Simulation summary

compound & space group & system & method & remark & result & experimental value \\
\hline
RbBe4As3 & P4/mmm & - & PBEsol & - & electron effective mass 0.37 m0 & - \\
CdRuPdIn & F4̄3m & in the unit cell of MgRuPdIn & PET-OMat-S (machine-learned potential) & without LO-TO splitting & highest phonon wavenumber at q = 0 (without LO–TO splitting) 192 cm^-1 & - \\
LiScPb2O6 & R3 & - & r2SCAN+rVV10 & - & formation energy per atom -1.91 eV/atom & - \\
Lu10PN & P2/m & - & PBEsol & - & average Lu-site bond length (first coordination sphere) 3.312 Å & - \\
IrRhPt10 & I4/mmm & +1.5% biaxial strain in the (001) plane & r2SCAN & - & calculated band gap 0.00 eV & - \\
MgVGe & P4/nmm & P = 4 GPa & vdW-DF3-opt1 & - & V/N 15.7 Å^3/atom & - \\
magnesium cyanamide & R3̄m & [0001] axis strained uniaxially by +1% & HSE06 & - & calculated band gap 4.95 eV & - \\
Pb4HgS3Se2 & R3m & - & MACE-MPA-0 (machine-learned potential) & - & formation energy per atom -0.44 eV/atom & - \\
CsRb₂Na₃As₂ & R3̄m & - & PBEsol & - & Voigt–Reuss–Hill shear modulus 5.98 GPa; modulus of elasticity (Hill average) 15.47 GPa; elastic modulus C11 19.14 GPa; elastic modulus C12 6.92 GPa; elastic modulus C13 8.27 GPa; elastic modulus C33 30.28 GPa & - \\
BSiAsN4 & R3 & - & PBEsol & - & electron effective mass 0.90 m0 & - \\
MnAg₂SnTe₄ & I4̄2m & - & PBEsol & - & V/N 31.3 Å^3/atom & - \\
NaLuPoTe & P3m1 & 3/3 superlattice & r2SCAN & - & V/N 31.8 Å^3/atom & - \\
TaNbGe2Si2 & C2/m & - & optB88-vdW & - & V/N 16.0 Å^3/atom & - \\
HfLi₂ & P6/mmm & - & PBEsol & - & Debye temperature from elastic constants 264.1 K & - \\
Cs₂Li₃At₅ & C2/m & +3.6% (100) biaxial strain, out-of-plane dimension fixed & HSE06 & - & calculated lowest direct bandgap 3.678 eV; strain energy 6.415 meV/atom; average in-plane normal stress (+ tensile, − compressive) 0.618 GPa & - \\
RhIrCu₄ & P4/mmm & - & r2SCAN+SOC & - & V/N 12.4 Å^3/atom & - \\
Sn2S2SeTe & P3m1 & -0.5% uniaxial strain along [1-100] & LDA & - & calculated band gap 0.00 eV & - \\
Co₂NiSn₄ & R3̄m & - & HSE06 & - & calculated band gap 0.00 eV & - \\
Sc₄AlGaN₂ & P6̄m2 & - & PBEsol & - & electronic density of states near the Fermi level (within about 0.2 eV) 0.553 states/eV per atom; Voigt–Reuss–Hill shear modulus 79.70 GPa; modulus of elasticity (Hill average) 193.9 GPa; elastic modulus C11 224.4 GPa; elastic modulus C12 63.84 GPa; elastic modulus C13 55.34 GPa & - \\
Ga2Se3 & I41md & +1.2% biaxial strain in the (001) plane & r2SCAN & - & unit-cell parameter a 7.207 Å; c-axis lattice parameter 11.04 Å; density ρ 4.358 g/cc; mean nearest-neighbour (NN) spacing 2.389 Å; d_min(Se–first shell) 2.368 Å; longest Se–neighbour distance in the first coordination sphere 2.481 Å & - \\
tantalum pentoxide & Cmmm & - & CHGNet 0.3.0 (machine-learned potential) & - & V/N 14.1 Å^3/atom & Ta2O5 (Pmmm): volume 12.73 Å³/atom (diffraction) \\
Sr2N2H & C2/c & - & HSE06 & - & V/N 17.9 Å^3/atom & - \\
CdPbSSe & P3m1 & - & PBEsol+D3(BJ) & - & V/N 29.4 Å^3/atom & - \\
LuZrSbO6 & P312 & - & r2SCAN & - & electron effective mass 0.49 m0 & - \\
YSc₂ & R3̄m & - & PBEsol & - & formation energy per atom 0.03 eV/atom & - \\
LiLuNiSn & F4̄3m & - & LDA & - & elastic modulus C44 83.85 GPa; Voigt-Reuss-Hill Poisson ratio ν_VRH 0.219; v_L (polycrystal) 4.596 km s⁻¹; transverse wave speed c_T in a polycrystalline solid 2.756 km s⁻¹; Debye temperature from elastic constants 363.5 K & - \\
Mg₂Cd₃Se₃Te₂ & R3m & - & PBEsol & - & bulk modulus K 45 GPa & - \\
AuInSn₂ & P4/mmm & - & HSE06 & - & bulk modulus K 55 GPa & - \\
TiMo₃S₆Te₂ & P3m1 & - & r2SCAN-L & - & electronic density of states near the Fermi level (within about 0.4 eV) 0.188 states/eV per atom & - \\
Hf₂GeN & P6₃/mmc & under biaxial strain of +1.2% in the (0001) plane & rev-vdW-DF2 & doubtful & strain energy 2.609 meV/atom & - \\
CaAgAsO₄ & I4̄ & - & HSE06 & - & calculated band gap 3.59 eV & - \\
SrMgPtGe₂ & I4̄m2 & +2.25% (001) biaxial strain, out-of-plane dimension fixed & HSE12 & - & electronic density of states near the Fermi level (within about 0.2 eV) 0.263 states/eV per atom; strain energy 10.70 meV/atom; average in-plane normal stress (+ tensile, − compressive) 3.539 GPa & - \\